Calculated properties

[r²SCAN+SOC] MoFeGa [No. 107] (remark: doubtful): calculated bandgap = 0.00 eV
[mBJ] Ba2ZnS3 [No. 62], (001) in-plane biaxial strain of +1.6%: calculated bandgap = 3.05 eV [measured: unstrained Ba2ZnS3 (Pnma): band gap = 3.18 eV (powder, optical absorption spectrum)]
[HISS] Lu3SbO3 [No. 12]: calculated bandgap = 0.81 eV
[HISS] MgLa3S [Pmmm]: calculated bandgap = 0.00 eV
[HSEsol] Ca3MnBi2O9 [P-3m1]: calculated bandgap = 0.00 eV
[HSE06+D3(BJ)] ZrSe2 [R-3m], on the lattice of TiSe2: calculated bandgap = 0.00 eV [measured: unstrained ZrSe2 (P-3m1): band gap = 1.2 eV]
[B1WC] P4N6O [No. 58]: calculated bandgap = 5.90 eV
[DFT-HSE06] wurtzite MgTe [P63mc], +3.6% shear strain between [1-100] and [11-20]: calculated bandgap = 3.23 eV [measured: unstrained MgTe (β, wurtzite, P63mc): band gap = 3.49 eV (direct)]